Task: estimate the rigid-ion Morse (force field) result for rutile GeO₂ (+1% axial strain in the [001] direction) (remark: without LO-TO splitting).
Answer: highest optical phonon frequency at Γ 972 cm^-1
Measurements on unstrained GeO2 (rutile-type, P42/mnm) find a highest zone-centre phonon of 873 cm⁻¹ (300 K, micro-Raman spectroscopy).

Task: estimate the WC result for LiInO [P4/mmm, No. 123] (remark: without LO-TO splitting).
Answer: highest optical phonon frequency at Γ 382 cm^-1